Simulation summary

Te4As3PI4 in P3m1 | LDA+SOC (remark: doubtful: it includes the strain energy of another functional's geometry) | enthalpy of mixing ΔH_mix from the P3m1 end members TeAsI and TePI 1.418 meV atom⁻¹
GeAlSbSe in P3m1 | r2SCAN+D3(BJ) (remark: without LO-TO splitting) | top zone-centre optical mode 400 cm^-1
Ba4Cd2Sb3P in Cm | r2SCAN+rVV10 | calculated smallest direct gap 0.827 eV
Li4CuSi in P4/mmm, cell parameters taken from Au4CuSi | r2SCAN meta-GGA | average nearest-neighbor distance 2.575 angstrom | mean distance d_avg of the 10 nearest atoms from the Li site 2.821 angstrom
RbH2PO3S in Cm | MACE-MPA-0 (machine-learned potential) | cell volume per atom 16.2 Å3/atom
K2Li2ZrSe4 in C2/m | HSE12 (remark: doubtful) | mh* (harmonic average over directions) 0.569 m0
Sr2SnSiGe in Pm | RPA@r2SCAN | formation energy per atom -0.51 eV per atom
RbK4AgSb2 in R-3m | DFT (PBEsol) | minimum optical phonon frequency ω_min at the Γ point (imaginary modes negative) 37.25 cm^-1
CsAuC2 in P42/mmc | DFT (PBEsol) (remark: doubtful: two programs disagree under PBEsol) | minimum optical phonon frequency ω_min at the Γ point (imaginary modes negative) 17.28 cm^-1
ordered Mg0.5Hg0.5S in R3m | PBEsol+D3(BJ) (remark: without LO-TO splitting) | top zone-centre optical mode 356 cm^-1
FeSbS in Pmn21 | TASK | magnetic moment 0.32 μ_B/atom
VWCr2 in Fm-3m | SOGGA (remark: without LO-TO splitting) | top zone-centre optical mode 321 cm^-1
NaHgInBr6 in P312 | r2SCAN meta-GGA | formation energy per atom -1.14 eV per atom
MgSiAs2 (magnesium silicon arsenide) in Pna21 | r2SCAN+D3(BJ) | minimum optical phonon frequency ω_min at the Γ point (imaginary modes negative) 64.61 cm^-1 | mean high-frequency relative permittivity 8.555 | directionally averaged long-wavelength refractive index 2.925
Sb3ScSe2S2Te2 in Cm | PET-OMat-S+D3(BJ) (machine-learned potential) | formation energy per atom -0.63 eV per atom
Mg2BN2Br in C2/c | DFT (PBEsol) | calculated band gap Eg 3.28 eV
Mg2YSnN in P4/mmm | r2SCAN meta-GGA | cell volume per atom 18.5 Å3/atom
Hf2V3Pt in R-3m | DFT (PBEsol) | elastic constant C33 333.1 GPa | elastic constant C44 90.15 GPa | polarization-averaged intraband plasma energy 3.139 eV | free-carrier plasma energy in the ab plane 3.403 eV | c-axis unscreened plasma energy 2.532 eV | (ρλ)_avg over directions 14.89 10⁻¹⁶ Ω m²
BaNaMg2In2 in P-3m1 | PET-OMat-S (machine-learned potential) | formation energy per atom -0.21 eV per atom
Cs2KAlCl6 in Fm-3m | r2SCAN meta-GGA | calculated band gap Eg 5.49 eV
In4Se3S in R3m, +2% biaxial strain in the (0001) plane, other dimensions held | HSE06+D3(BJ) (remark: without LO-TO splitting) | top zone-centre optical mode 263 cm^-1
BaCdPt2Al in I-4m2, cell parameters taken from BaCdPt2In | SevenNet-l3i5 (machine-learned potential) (remark: without LO-TO splitting) | top zone-centre optical mode 195 cm^-1
SnPtS2Te2 in P2/m, under uniaxial strain of -3.6% in the [100] direction | rVV10 (remark: doubtful: it relaxed to a cell whose proportions differ from the given one's by over 8%) | calculated band gap Eg 0.00 eV
Sr2H2O2ClBr in P3m1 | SevenNet-0 (machine-learned potential) (remark: without LO-TO splitting) | top zone-centre optical mode 3654 cm^-1
zinc-blende beryllium telluride, +1.5% (111) biaxial strain, out-of-plane dimension fixed | GLLB-SC | calculated smallest direct gap 4.685 eV [expt.: unstrained BeTe (F-43m): smallest direct gap = 4.1 eV (298 K)]
FrAt (francium astatide) in Pm-3m | r2SCAN+D3(BJ)-ATM | static dielectric constant κ 7.1
Cu2GaAlS3Se in P1 | HSE06 hybrid DFT | effective mass of electrons 0.21 m0
CaAuSb in P63mc | DFT (PBEsol) | minimum optical phonon frequency ω_min at the Γ point (imaginary modes negative) 51.61 cm^-1
Ti6FeRuRh4 in I4/mmm | HSE06 hybrid DFT | mean density of states in a window of roughly ±0.4 eV centred on EF 0.435 states/eV per atom
Ga2SeTe2 in Imm2, at 8 GPa | HLE17 | calculated band gap Eg 1.15 eV [expt.: Ga2SeTe2 (defect zincblende, vacancies without long-range order, F-43m) at ambient pressure: band gap = 1.27 eV (optical transmission and reflectance)]
PdAu2Zn2 in R-3m, at 4.5 GPa | LAK | mean density of states in a window of roughly ±0.2 eV centred on EF 0.207 states/eV per atom
ordered LiBr0.2I0.8 in I4/mmm | PBEsol+D3(BJ) (remark: doubtful) | effective mass of electrons 0.63 m0